At the HSE06@PBE level, the cadmium mercury sulfide CdHgS2 in No. 156 shows a calculated band gap of 1.1 eV. According to PET-OMat-S (machine-learned potential), Sm2O2Te in I4/mmm has a volume of 21 Å³ per atom. When it is measured, the volume is 20.23 Å³/atom (diffraction). According to PBE+D3(BJ), intermetallic NaAlGa in No. 129 has a formation energy of -0.1 eV per atom. According to PET-MAD-S 1.6 (machine-learned potential), GaIn6As5Sb2 in No. 160 (remark: without LO-TO splitting) has a highest zone-center phonon of 229 cm⁻¹. At the PBE0@PBE level, GaAl2N3 in Cm (Cm order with 39% unlike pairs) shows a calculated band gap of 5.0 eV. In experiments on GaAl2N3 (alloy, P63mc), the band gap is 4.87 eV (film, optical transmittance and reflectance). At the PBEsol level, intermetallic Al3Ti2 in No. 166 shows a calculated band gap of 0.0 eV. At the rev-vdW-DF2 level, 3R-TaS2 in R3m (at 0.5 GPa) (remark: without LO-TO splitting) shows a highest zone-center phonon of 395 cm⁻¹. Experiment gives TaS2 (2H, P63/mmc) at ambient pressure a highest zone-centre phonon of 400 cm⁻¹ (Raman spectroscopy). According to PET-MAD-S 1.6 (machine-learned potential), InGa3N2Sb2 in No. 160 has a volume of 20 Å³ per atom. At the MACE-MPA-0 (machine-learned potential) level, the hafnium titanium silicide HfTi3Si4 in No. 6 (+1.2% uniaxial strain along [001]) shows an energy relative to the unstrained cell of 0.979 meV/atom and a uniaxial stress, positive in tension of 1.695 GPa. According to PET-OMAD-S (machine-learned potential), the hafnium zirconium niobium oxide Hf2ZrNbO8 in No. 38 (-0.5% biaxial strain in the (010) plane) has a volume of 11 Å³ per atom. According to PBEsol, the niobium chromium nitride NbCrN2 in No. 123 has a lattice constant a of 3.024 Å, a lattice constant c of 4.225 Å, a density of 7.432 g/cm³, a mean distance to the nearest neighbour of 2.113 Å, a shortest distance from Nb to its first shell of neighbours of 2.113 Å and a longest distance from Nb to its first shell of neighbours of 2.138 Å. According to MACE-MPA-0+D3(BJ) (machine-learned potential), the yttrium magnesium zinc selenide Y4MgZnSe8 in No. 216 (at 2 GPa) has a volume of 26 Å³ per atom. At the PET-OMat-S (machine-learned potential) level, SrFeOS in No. 47 (remark: doubtful: it relaxed to a cell whose proportions differ from the given one's by over 8%; without LO-TO splitting) shows a highest zone-center phonon of 389 cm⁻¹. According to HSE06, InAlBN3 in P3m1 has a calculated smallest direct gap of 0.696 eV. At the PBE level, pyrochlore Y2Hf2O7 (remark: doubtful: the differences between the cells may be largely numerical noise or rounding) shows an electron effective mass of 0.64 electron masses. According to MS2, intermetallic PdBi in No. 194 has a density of states within about 0.2 eV of the Fermi level of 0.465 states/eV per atom. According to PW91, double perovskite Ba2LaIrO6 in No. 148 has a density of states within about 0.2 eV of the Fermi level of 0.380 states/eV per atom, a spin polarisation near the Fermi level of -90.02 % and a largest spin moment on one atom of 1.013 μB. At the PBEsol level, fluorite-type NiSi2 (+3% uniaxial strain along [001], other dimensions held) shows a density of states within about 0.2 eV of the Fermi level of 0.304 states/eV per atom, a mean Fermi velocity of 6.792 10⁵ m/s, an energy relative to the unstrained cell of 6.777 meV/atom and a uniaxial stress, positive in tension of 5.576 GPa. At the PBE level, BiVN2F2 in No. 65 shows a magnetic moment of 0.2 μB per atom. According to PBE+D3(BJ), orthorhombic BaI2 has a static dielectric constant of 11. At the LDA level, Hg3Zn3SeTe5 in No. 156 shows a calculated band gap of 0.0 eV. At the PBEsol level, intermetallic TiTa3Co8 in No. 115 shows a density of states within about 0.4 eV of the Fermi level of 1.402 states/eV per atom, a spin polarisation near the Fermi level of -12.82 % and a largest spin moment on one atom of 0.385 μB. At the PBE level, the manganese tin selenide MnSnSe3 in No. 146 shows a volume of 25 Å³ per atom. According to LDA, In4Se3S in P3m1 (remark: doubtful: the gap is so narrow that the bands may be inverted) has a hole mass (harmonic mean over directions) of 0.088 m_e. According to MACE-MPA-0 (machine-learned potential), SrTi2SnS6 in P4/mmm has a volume of 21 Å³ per atom. At the PBE level, intermetallic Mg7Dy13Co4 in No. 160 shows a formation energy of -0.1 eV per atom. At the PBEsol level, Ni4AgCuSn2 in R-3m shows a formation energy of -0.1 eV per atom. According to PBE, rutile-type NbO2 (on the lattice of HfO2) has a density of states within about 0.2 eV of the Fermi level of 0.850 states/eV per atom. According to r2SCAN, the yttrium scandium gallium nitride Y3Sc4GaN8 in No. 6 (remark: doubtful: it includes the strain energy of another functional's geometry) has a formation energy of -1.8 eV per atom. At the PBE level, intermetallic PtAgCu2 in No. 10 (+2% biaxial strain in the (001) plane, other dimensions held) shows a density of states within about 0.2 eV of the Fermi level of 0.336 states/eV per atom and a mean Fermi velocity of 7.480 10⁵ m/s. According to HSE03, the potassium silver telluride KAgTe in No. 129 has a calculated smallest direct gap of 1.439 eV. At the r2SCAN level, the sodium oxide NaO in No. 221 shows a density of 2.964 g/cm³, a mean distance to the nearest neighbour of 2.421 Å, a lattice constant a of 2.795 Å and a shortest distance from Na to another atom of 2.421 Å. When NaO (hexagonal, P-62m) is measured, the density is 2.6 g/cm³.